DFT results

Crystal & Symmetry & Case & Functional & Remark & Result & experiment \\
\hline
CoAgSn$_{2}$ & P$\bar{3}$m1 & - & r2SCAN & - & mass per unit volume 8.548 g/cm³; average distance from each atom to its closest neighbor 2.616 Å; unit cell dimension a 4.095 Å; c 5.407 Å; average distance from the Ag site to its 8 nearest neighbors 2.840 Å & - \\
HfV$_{2}$C$_{3}$ & P$\bar{3}$m1 & - & SevenNet-l3i5 (machine-learned potential) & without LO-TO splitting & ω$_{max}$(Γ) 683 cm^-1 & - \\
Cd$_{5}$HgSe$_{4}$Te$_{2}$ & P3m1 & +3% uniaxial strain along [11-20] & r2SCAN & - & energy relative to the unstrained structure 3.254 meV per atom; uniaxial stress (tension positive) 1.106 GPa & - \\
RuRh$_{5}$ & Cmmm & - & LDA & - & calculated E$_{g}$ 0.00 eV & - \\
In$_{3}$Ga$_{2}$N$_{4}$As & R3m & - & r2SCAN & - & unit cell dimension a 3.546 Å; c 44.08 Å; mass per unit volume 6.381 g/cm³; average distance from each atom to its closest neighbor 2.086 Å; minimum distance from N to its nearest neighbors 1.917 Å; longest N bond length in the first coordination shell 2.179 Å & - \\
CsHg2GaSe4 & I222 & - & PBEsol & doubtful & average ε$_{∞}$ 6.263; n$_{avg}$ (long-wavelength limit, mean over directions) 2.503 & - \\
BaPbSe$_{3}$ & C2/m & - & r2SCAN & - & volume per atom 34.8 Å³ per atom & - \\
TeO2 & P212121 & - & r2SCAN & - & volume per atom 15.8 Å³ per atom & volume 15.23 Å³/atom (diffraction) \\